Calculated properties

CGeSi₂ [Cm]
functional: PBEsol
lattice constant a: 12.60 Å
cell length b: 3.451 Å
length of lattice vector c: 6.121 Å
crystallographic density Dx: 3.885 g/cm³
mean NN distance: 2.039 Å
conventional unit-cell parameter β: 115.2 deg

AlCCrNb [P-6m2], ε_biax = +1.6% in the (11-20) plane
functional: r2SCAN
lattice constant a: 3.020 Å
length of lattice vector c: 13.45 Å
crystallographic density Dx: 5.823 g/cm³
mean NN distance: 2.234 Å
shortest Nb–X distance (X in the first shell): 2.183 Å
longest Nb bond length in the first coordination shell: 2.199 Å

Co₆Ge₆Zr [P6/mmm]
functional: PBE
lattice constant a: 5.066 Å
length of lattice vector c: 7.773 Å
crystallographic density Dx: 8.465 g/cm³
mean NN distance: 2.456 Å
shortest Co–X distance (X in the first shell): 2.431 Å
longest Co bond length in the first coordination shell: 2.628 Å
experimental value: a = 5.061, c = 7.808 Å (diffraction), density 8.45 g/cm³

SnHfSiO6 [P2], +2% biaxial strain in the (001) plane
functional: PBE
lattice constant a: 5.747 Å
cell length b: 6.483 Å
length of lattice vector c: 5.650 Å
crystallographic density Dx: 3.752 g/cm³
mean NN distance: 1.774 Å
shortest Hf–X distance (X in the first shell): 1.941 Å

As₄Gd₃IrNa₃ [P6₃mc]
functional: PBE+U
lattice constant a: 9.403 Å
length of lattice vector c: 6.899 Å

α-NaS [P-62m], +3% uniaxial strain along [11-20]
functional: PBEsol
lattice constant a: 7.585 Å
length of lattice vector c: 5.252 Å
crystallographic density Dx: 2.055 g/cm³
mean NN distance: 2.505 Å
shortest Na–X distance (X in the first shell): 2.834 Å
longest Na bond length in the first coordination shell: 2.954 Å
experimental value: unstrained NaS (α, Na2O2 type, P-62m): density 2.01 g/cm³; unstrained NaS (P-62m): a = 7.629, c = 5.394 Å (X-ray rotation and powder photographs)

WMoO6 [Amm2]
functional: rev-vdW-DF2
lattice constant a: 3.764 Å
cell length b: 3.778 Å
length of lattice vector c: 14.32 Å
crystallographic density Dx: 6.128 g/cm³
mean NN distance: 1.812 Å

Ta2SbVO10 [Pm], at 10 GPa
functional: LDA
lattice constant a: 6.032 Å
cell length b: 3.644 Å
length of lattice vector c: 7.007 Å
crystallographic density Dx: 7.511 g/cm³
mean NN distance: 1.869 Å
shortest O–X distance (X in the first shell): 1.769 Å

α-Mg₃Sb₂, +1.6% strain applied along the [0001] axis
functional: PBEsol
lattice constant a: 4.542 Å
length of lattice vector c: 7.295 Å
crystallographic density Dx: 4.033 g/cm³
mean NN distance: 2.879 Å
shortest Sb–X distance (X in the first shell): 2.825 Å
longest Sb bond length in the first coordination shell: 3.092 Å
experimental value: unstrained Mg3Sb2 (hexagonal, P-3m1): density 4 g/cm³; unstrained Mg3Sb2 (trigonal A-type La2O3 structure, P-3m1): a = 4.573, c = 7.229 Å (298 K)

Na4Eu2SnP4 [Cc]
functional: PBE+U
lattice constant a: 9.554 Å
cell length b: 16.57 Å
length of lattice vector c: 7.322 Å
conventional unit-cell parameter β: 91.60 deg

As [Cmce], external pressure of 1 GPa
functional: PBE+D3(BJ)
lattice constant a: 3.742 Å
cell length b: 10.74 Å
length of lattice vector c: 4.200 Å
crystallographic density Dx: 5.897 g/cm³
mean NN distance: 2.489 Å
shortest As–X distance (X in the first shell): 2.489 Å
experimental value: As (Cmce): a = 3.65, b = 11, c = 4.47 Å (diffraction, on the paper's own axes); As (arsenolamprite, Cmce) at ambient pressure: density 5.577 g/cm³ (X-ray density)

Cu₄Ge₂Zr₃ [P-62m], -1% strain applied along the [1-100] axis
functional: PBEsol
lattice constant a: 6.323 Å
length of lattice vector c: 3.993 Å
crystallographic density Dx: 8.037 g/cm³
mean NN distance: 2.512 Å
shortest Ge–X distance (X in the first shell): 2.458 Å
longest Ge bond length in the first coordination shell: 2.773 Å

NiCu [P-6m2]
functional: PBE
lattice constant a: 2.509 Å
length of lattice vector c: 4.167 Å
crystallographic density Dx: 8.938 g/cm³
mean NN distance: 2.509 Å

NbO₄Sc [P-4m2]
functional: PBEsol
lattice constant a: 3.482 Å
length of lattice vector c: 5.159 Å
crystallographic density Dx: 5.360 g/cm³
mean NN distance: 2.006 Å
shortest O–X distance (X in the first shell): 1.968 Å
longest O bond length in the first coordination shell: 2.044 Å

OZr₃ [R-3c]
functional: PBE
lattice constant a: 5.659 Å
length of lattice vector c: 15.63 Å
crystallographic density Dx: 6.659 g/cm³
mean NN distance: 2.275 Å
shortest Zr–X distance (X in the first shell): 2.275 Å
longest Zr bond length in the first coordination shell: 2.275 Å
experimental value: a = 5.63, c = 15.592 Å (diffraction)

Nd₂O₂Se [P-3m1]
functional: PBE
lattice constant a: 3.993 Å
length of lattice vector c: 6.999 Å
crystallographic density Dx: 6.864 g/cm³
mean NN distance: 2.478 Å
shortest O–X distance (X in the first shell): 2.329 Å
longest O bond length in the first coordination shell: 2.382 Å
experimental value: a = 3.975, c = 6.985 Å (hexagonal La2O3 type)

Mo₂NbSe₈W [P3m1]
functional: PBE+D3(BJ)
lattice constant a: 3.314 Å
length of lattice vector c: 25.34 Å
crystallographic density Dx: 7.581 g/cm³
mean NN distance: 2.546 Å
shortest W–X distance (X in the first shell): 2.542 Å
longest W bond length in the first coordination shell: 2.542 Å

LaMgO₄Sc [I4mm]
functional: r2SCAN
lattice constant a: 3.809 Å
length of lattice vector c: 11.83 Å
crystallographic density Dx: 5.266 g/cm³
mean NN distance: 1.982 Å

LaAu3SiAl [P2/m], -3% uniaxial strain along [100]
functional: PBE
lattice constant a: 5.241 Å
cell length b: 4.506 Å
length of lattice vector c: 5.645 Å
crystallographic density Dx: 10.94 g/cm³
mean NN distance: 2.769 Å
shortest La–X distance (X in the first shell): 3.180 Å

Sc3P2 [P4/m], -1% biaxial strain in the (001) plane
functional: PBE
lattice constant a: 10.01 Å
length of lattice vector c: 3.790 Å
crystallographic density Dx: 3.445 g/cm³
mean NN distance: 2.605 Å
shortest Sc–X distance (X in the first shell): 2.547 Å
longest Sc bond length in the first coordination shell: 3.039 Å

ordered Hg₀.₅Zn₀.₅O [Cmmm]
functional: PBE
lattice constant a: 8.051 Å
cell length b: 9.286 Å
length of lattice vector c: 3.393 Å
crystallographic density Dx: 7.803 g/cm³
mean NN distance: 2.062 Å
shortest Zn–X distance (X in the first shell): 1.983 Å

Bi₂Cu₃In₃N₂ [P4mm]
functional: PBEsol
lattice constant a: 4.219 Å
length of lattice vector c: 10.54 Å
crystallographic density Dx: 8.686 g/cm³
mean NN distance: 2.286 Å

CGdRh₄ [P6/mmm]
functional: PBE+U
lattice constant a: 5.364 Å
length of lattice vector c: 7.338 Å

Ba₂F₁₀Mn₂Ni [C2/m]
functional: PBE+U
lattice constant a: 19.18 Å
cell length b: 6.298 Å
length of lattice vector c: 7.857 Å
conventional unit-cell parameter β: 111.6 deg

AgBi₂O₇Sc [I-4m2], external pressure of 2.5 GPa
functional: PBEsol
lattice constant a: 3.990 Å
length of lattice vector c: 20.32 Å
crystallographic density Dx: 7.011 g/cm³
mean NN distance: 2.128 Å
average distance from the Bi site to its 6 nearest neighbors: 2.116 Å

Ba₂O₆SnTi [P4/mmm], ε_biax = +0.8% in the (001) plane
functional: PBE
lattice constant a: 5.849 Å
length of lattice vector c: 4.103 Å
crystallographic density Dx: 6.354 g/cm³
mean NN distance: 2.204 Å
shortest Sn–X distance (X in the first shell): 2.052 Å
longest Sn bond length in the first coordination shell: 2.126 Å

B1 SbY, external pressure of 4 GPa
functional: PBEsol
lattice constant a: 6.007 Å
crystallographic density Dx: 6.456 g/cm³
mean NN distance: 3.003 Å
shortest Y–X distance (X in the first shell): 3.003 Å
longest Y bond length in the first coordination shell: 3.003 Å
(V − V0)/V0: -5.355 %
experimental value: SbY (Fm-3m) at ambient pressure: density 5.97 g/cm³ (298 K); SbY (NaCl type, Fm-3m) at ambient pressure: a = 6.165 Å

HfO₅W [Pm], +2.25% strain applied along the [100] axis
functional: PBE
lattice constant a: 4.002 Å
cell length b: 3.819 Å
length of lattice vector c: 6.595 Å
crystallographic density Dx: 7.398 g/cm³
mean NN distance: 1.902 Å
shortest Hf–X distance (X in the first shell): 1.970 Å

TiMoAl6 [P4/mmm]
functional: PBEsol
lattice constant a: 3.790 Å
length of lattice vector c: 8.426 Å
crystallographic density Dx: 4.194 g/cm³
mean NN distance: 2.680 Å
shortest Mo–X distance (X in the first shell): 2.680 Å
longest Mo bond length in the first coordination shell: 2.841 Å

Ag₂O₃V [P2₁/c]
functional: PBE+U
lattice constant a: 5.525 Å
cell length b: 6.517 Å
length of lattice vector c: 10.63 Å
conventional unit-cell parameter β: 115.9 deg

GeN₄Si₂ [Pm], ε_biax = -0.75% in the (100) plane
functional: PBE
lattice constant a: 7.808 Å
cell length b: 2.965 Å
length of lattice vector c: 7.761 Å
crystallographic density Dx: 3.920 g/cm³
mean NN distance: 1.754 Å
shortest Ge–X distance (X in the first shell): 1.817 Å

Cs₂MnTe₂ [Ibam]
functional: r2SCAN
lattice constant a: 7.997 Å
cell length b: 15.43 Å
length of lattice vector c: 7.269 Å
crystallographic density Dx: 4.265 g/cm³
mean NN distance: 3.225 Å
shortest Mn–X distance (X in the first shell): 2.784 Å
experimental value: a = 7.963, b = 15.198, c = 7.139 Å (diffraction, on the paper's own axes)